DFT results

Crystal & Space group & Functional & Theoretical band gap [eV] & measured \\
\hline
monoclinic NaAsSeS & Pm & HSE06 & 0.6 & - \\
Rb3Sc(BO3)2 & Fd-3m & DD-r²SCANH with spin-orbit coupling & 4.8 & - \\
triclinic Ga2O2NCl5 & P-1 & HSE06 & 2.9 & - \\
monoclinic CaGa2O4 & P2/m & HSE06 & 4.9 & - \\
NbVO5 & P4 & DD-r²SCANH with spin-orbit coupling & 3.9 & - \\
tetragonal Cu2GaBSe4 & I-4 & HSE06 & 2.1 & - \\
trigonal MoSiSe2S2 & P3m1 & DD-RSH-CAM with spin-orbit coupling & 0.6 & - \\
β-MgCl2 & P-3m1 & HSE06+D3 & 7.0 & MgCl2 (R-3m): band gap = 7.5 eV (estimated from Cl K X-ray emission and absorption spectra) \\
orthorhombic Nb2Ge & Pnma & r2SCAN & 0.0 & Nb2Ge (phase not stated): band gap = 0 eV (a metal, no gap) \\
orthorhombic ZnAlSbSe & Pmn21 & HSE06 & 1.6 & - \\
YTa3O6 & P6322 & HSE06 & 2.3 & - \\
hexagonal Mn2Si & P-62m & r2SCAN & 0.0 & - \\
V11SiO24 & P-1 & r²SCAN+U & 0.5 & - \\
sphalerite (ZnS) & - & HSE06 & 3.4 & band gap = 3.54 eV (β, 300 K) \\
monoclinic Ga5Al7O17 & Cm & HSE06 & 4.0 & - \\
monoclinic Rb4Mg3Hg3Te8 & C2 & HSE06 & 2.4 & - \\
Cs4Pb3Sn & P-43n & r²SCANh & 1.5 & - \\
KInI2 & Pnma & HSE06+D3 & 1.4 & - \\
trigonal Th2CO2 & P-3m1 & r2SCAN & 1.5 & - \\
SrBi2O4 & C2/m & r²SCANh & 3.9 & - \\
tetragonal Sr2Mn2OSe2F2 & I4/mmm & r2SCAN & 1.4 & - \\
Sn(BF4)2 & I-4 & HSE06+D3 & 6.9 & - \\
Ca3YO4 & Cmmm & r2SCAN & 0.0 & - \\
BaMg7Al4Te14 & Cm & r²SCANh & 3.0 & - \\